formula & symmetry & case & experiment & method & remark & result \\
\hline
WMoN2 & Imm2 & (100) surface, 5.7 Å film & - & GGA-PBEsol & - & γ_surf 2.2 J/m^2 \\
Hf2TiS6 & C2/m & sheet, 2 layers & - & PBE+D3(BJ) & - & average electron effective mass 0.55 m_0 \\
GaAl4P5 & R3m & (11-20) surface, 7.8 Å film & - & PBE+D3(BJ) & - & VBM depth below vacuum 5.8 eV \\
monoclinic gallium aluminum nitride Ga2AlN3 & Cm & neutral N vacancy (site 3 of 6), 36-site supercell & - & B3LYP & doubtful & total magnetic moment per cell 0.250 μ_B; maximum atom-resolved spin moment 0.020 μ_B \\
trigonal HfGeTi2O8 & P3 & O-site N (next to 1 Hf and 1 Ti), 4.17% N-doped & - & r²SCAN & - & total magnetic moment per cell 1 μ_B \\
SnP2O7 & P-1 & N substituting for O (site 5 of 7), 1 in 28 & - & GGA-PBE & - & cell parameter a 5.142 Å; cell parameter along the b axis 6.927 Å; lattice constant c 8.582 Å; ⟨dNN⟩ at the dopant site 1.625 Å; volume change per atom 0.211 % \\
GeSb2Te4 & R3m & sheet, 1 layer & - & HSEsol & - & calculated band gap Eg 0.4 eV \\
orthorhombic Ni2GaBi intermetallic & Pmn21 & (100) surface, 8.1 Å thick layer & - & GGA-PBE & - & DOS within ~0.2 eV of EF 0.684 states/eV per atom \\
GaAlSb2 & R3m & (11-20) surface, 4.3 Å film & - & GGA-PBEsol & - & nearest-neighbor distance averaged over all atoms 2.613 Å; height difference between the highest and lowest nuclei in the film 2.789 Å; smallest interatomic separation 2.601 Å \\
ilmenite-type magnesium metastannate & - & - & - & LDA & - & formation enthalpy -2.3 eV per atom \\
trigonal WMo2 intermetallic & P-3m1 & - & - & GGA-PBEsol & - & cell parameter a 4.435 Å; lattice constant c 2.720 Å \\
rutile magnesium fluoride & P42/mnm & F-site O, +1.5% biaxial strain in the (001) plane, 1/16 doping & - & PBE+D3(BJ) & doubtful: it includes the strain energy of another functional's geometry & substitution energy 3.7 eV \\
monoclinic InSb3S6 & Cm & neutral S vacancy (site 2 of 6), 30-atom simulation cell, with respect to the elemental phases & - & r2SCAN+D4 & doubtful: it includes the strain energy of another functional's geometry & E_form 1.6 eV \\
monoclinic W6Mo intermetallic & C2/m & (110) surface, 8.6 Å thick layer & - & GGA-PBEsol & - & DOS within ~0.2 eV of EF 0.783 states/eV per atom \\
monoclinic molybdenum rhenium sulfide MoReS4 & C2/m & 2D sheet, 3 layers thick & - & PBE+D3(BJ) & - & work function Φ 4.4 eV \\
Mg3Sn & P63/mmc & (0001) surface, 12.8 Å film & - & LDA & - & DOS within ~0.2 eV of EF 0.405 states/eV per atom \\
tetragonal gallium phosphide & I-4m2 & P-site Se, +2.4% biaxial strain in the (001) plane, 1/16 doping & - & GGA-PBE & - & cell parameter a 3.985 Å; lattice constant c 5.433 Å; mean distance between the dopant and its 4 nearest neighbours 2.580 Å; volume change per atom 0.711 % \\
monoclinic Ba2SeSO6 & Pm & - & - & MACE-MPA-0+D3(BJ) (machine-learned potential) & - & formation enthalpy -2.3 eV per atom \\
Ta2NbSi6 & C222 & - & - & r2SCAN+rVV10 & doubtful: it includes the strain energy of another functional's geometry & excess enthalpy over a mechanical mixture of P6222 TaSi2 and P6222 NbSi2 -1.223 meV atom⁻¹ \\
rhombohedral ordered Ge0.125Si0.875 & R3 & Ge-site Sb, sublattice concentration 1/4 & - & SevenNet-l3i5 (machine-learned potential) & - & substitution energy 0.3 eV \\
SnPt2S2Se4 & - & sheet & - & LDA & - & formation enthalpy -0.4 eV per atom \\
B2AsSb & R3m & (11-20) surface, 5.4 Å film & - & GGA-PBE & - & nearest-neighbor distance averaged over all atoms 2.103 Å; height difference between the highest and lowest nuclei in the film 4.191 Å; smallest interatomic separation 2.028 Å \\
purple gold (AuAl2) & - & (110) surface, 4.3 Å thick layer & - & GGA-PBE & doubtful & DOS within ~0.2 eV of EF 0.443 states/eV per atom \\
Fe3Ge & Pm-3m & (111) surface, 10.5 Å film & - & WC & doubtful: it includes the strain energy of another functional's geometry & γ_surf 1.8 J/m^2 \\
monoclinic sodium lithium aluminum oxide NaLiAl2O4 & C2/m & neutral O vacancy (6-fold site), 32-atom simulation cell, with respect to the elemental phases & - & GGA-PBEsol & - & E_form 6.9 eV \\
Ca2CuO3 & Immm & (010) surface, 5.7 Å film & - & r²SCAN & - & DOS within ~0.2 eV of EF 0.295 states/eV per atom \\
orthorhombic magnesium germanium nitride & Pna21 & - & MgGeN2 (Pna21): band gap 4.28 eV (film, optical transmittance) & r2SCAN+rVV10 & - & calculated widest gap in the density of states around EF 3.300 eV; calculated HOMO-LUMO energy gap ΔEHL 3.300 eV \\
WTeS & C2/m & - & - & r²SCAN & - & calculated band gap Eg 0.8 eV \\
tetragonal PbGeSi14 & P-42m & Si-site In (site 5 of 5), sublattice concentration 1/28 & - & GGA-PBE & doubtful & total magnetic moment per cell 0.233 μ_B; maximum atom-resolved spin moment 0.015 μ_B \\
orthorhombic PdSn4 intermetallic & Ccce & (001) surface, 9.6 Å thick layer & - & vdW-DF-cx & - & DOS within ~0.2 eV of EF 0.497 states/eV per atom \\
tetragonal ordered Zr0.75Hf0.25O2 & P-4m2 & neutral Zr antisite on the Hf site, 48-atom simulation cell, with respect to the elemental phases & - & GGA-PBEsol & doubtful & E_form 0.3 eV \\
trigonal AgIn intermetallic & P3m1 & (11-20) surface, 6.5 Å thick layer & - & GGA-PBE & - & DOS within ~0.2 eV of EF 0.379 states/eV per atom \\